Calculated properties

1. hexagonal La₂O₃ (space group P3̄m1, No. 164): HSE06 (remark: without LO-TO splitting) top zone-centre optical mode 449 cm-1 [experiment: highest zone-centre phonon 408 cm⁻¹ (single crystal, Raman spectroscopy)]
2. YMoO₃ (space group Pnma, No. 62): r²SCAN (remark: without LO-TO splitting) top zone-centre optical mode 644 cm-1
3. Sc₃Ga₅O₁₂ (space group Ia3̄d, No. 230): HSE06 (remark: without LO-TO splitting) top zone-centre optical mode 804 cm-1
4. SmNbO₄ (space group C2/c, No. 15): r²SCAN (remark: without LO-TO splitting) top zone-centre optical mode 810 cm-1 [experiment: highest zone-centre phonon 808.7 cm⁻¹ (polycrystal, Raman)]